First-principles data

crystal  symmetry  case  expt.  method  cell volume per atom [Å3/atom]
TaNbNiAl5  Pmm2  -  -  PBEsol  15.1
C2H5Cl  P21/c  external pressure of 2 GPa  C2H5Cl (P21/c) at ambient pressure: volume = 10.85 Å³/atom (100 K, diffraction)  LDA  7.9
Ba2 Sn1 Te3  C2/c  +1.5% (001) biaxial strain  -  HSE06  41.5
Pb1 Te2 Zn1  R3m  -2% (0001) biaxial strain  -  rVV10  35.0